Simulation summary

r²SCAN+D3(BJ) run on InGaS2 (P3m1) finished: effective mass of electrons = 0.20 m_e
WC run on KLiWO4 (I-4) finished: effective mass of electrons = 0.94 m_e
BLYP run on Ba₂CrNbO₆ (Fm-3m, #225) (remark: not the ground state; doubtful: it includes the strain energy of another functional's geometry) finished: formation energy = -2.97 eV atom⁻¹
BEEF-vdW run on Ni2Ag2In5Bi (P3m1), -3% biaxial strain in the (0001) plane (remark: doubtful) finished: mean density of states in a window of roughly ±0.2 eV centred on EF = 0.462 states/eV per atom
HSE06 hybrid DFT run on CrB-type MnB finished: calculated energy gap = 0.00 eV [measured: MnB (Pnma): band gap 0 eV (a metal, no gap)]
DFT-LDA run on Al₃GaN₃P (P1, #1) finished: calculated energy gap = 0.19 eV
BEEF-vdW run on YCdAl (P63/mmc) finished: formation energy = -0.35 eV atom⁻¹
PET-MAD-S 1.6 (machine-learned potential) run on Nb10Ge7 (P-31m) finished: single-crystal elastic constant C44 = 87.12 GPa, VRH Poisson's ratio = 0.254, isotropic aggregate VP = 5.852 km s⁻¹, polycrystalline shear wave velocity = 3.362 km s⁻¹, Debye temperature (elastic) = 434.0 K
PBE+U run on K₂Ni₂O₃ (P4₃2₁2, #96) finished: net magnetic moment μ = 0.00 Bohr magnetons per atom
r2SCAN meta-GGA run on NaAgI₆ (P-1, #2), +0.75% biaxial strain in the (001) plane finished: V/N = 44.9 Å^3/atom
r²SCAN+D3(BJ) run on C₆H₇FO₃ (P1, #1), at 2 GPa finished: V/N = 7.4 Å^3/atom [measured: C6H7FO3 (P1) at ambient pressure: volume 8.39 Å³/atom (150 K, diffraction)]
DFT-LDA run on Ca₇Bi₃O₂ (I4/mmm, #139) finished: calculated energy gap = 0.00 eV
HSE06 hybrid DFT run on Mg2Y6N (Fm-3m) (remark: without LO-TO splitting) finished: top zone-centre optical mode = 320 1/cm
HSE06 hybrid DFT run on PtTe2 (P-3m1), +1% biaxial strain in the (0001) plane finished: mean density of states in a window of roughly ±0.2 eV centred on EF = 0.301 states/eV per atom, elastic strain energy = 2.566 meV/atom, average in-plane stress (tensile positive) = 1.744 GPa
r²SCAN+D3(BJ) run on C₁₂H₈AuN₅O₃ (C2, #5) (remark: doubtful: it includes the strain energy of another functional's geometry) finished: formation energy = 0.00 eV atom⁻¹
SevenNet-l3i5 (machine-learned potential) run on Hf3GeO (Cmcm) finished: softest optical mode frequency at q = 0 (negative if unstable) = 65.35 1/cm
SG4 run on TiNi₂Al₅ (I4/mmm, #139) finished: softest optical mode frequency at q = 0 (negative if unstable) = 174.7 1/cm
LAK run on NiAuCo₃In (P-6m2, #187) finished: net magnetic moment μ = 0.99 Bohr magnetons per atom
GGA-PBEsol run on ordered Mg₀.₁₂₅Hg₀.₈₇₅O (Cm, #8) finished: V/N = 16.2 Å^3/atom
DD-r²SCANH run on NaAgZnSnS₄ (I-4, #82), +3% biaxial strain in the (100) plane finished: calculated energy gap = 2.33 eV
GAM run on PbMoF₆ (R-3, #148) finished: formation energy = -2.49 eV atom⁻¹
PET-OMat-S (machine-learned potential) run on ordered YAs₀.₇₅P₀.₂₅ (Pm-3m, #221) (remark: without LO-TO splitting) finished: top zone-centre optical mode = 219 1/cm
r2SCAN meta-GGA run on Cu₅Au₅Sn₂ (P2, #3), at 10 GPa finished: longest Sn bond length in the first coordination shell = 2.903 Å, ΔV/V0 = -6.184 %
DFT-LDA run on Au2InSn (Pm), Pm order with 100% unlike pairs (remark: doubtful: it includes the strain energy of another functional's geometry) finished: ΔE vs. R3m order = 13.11 meV/atom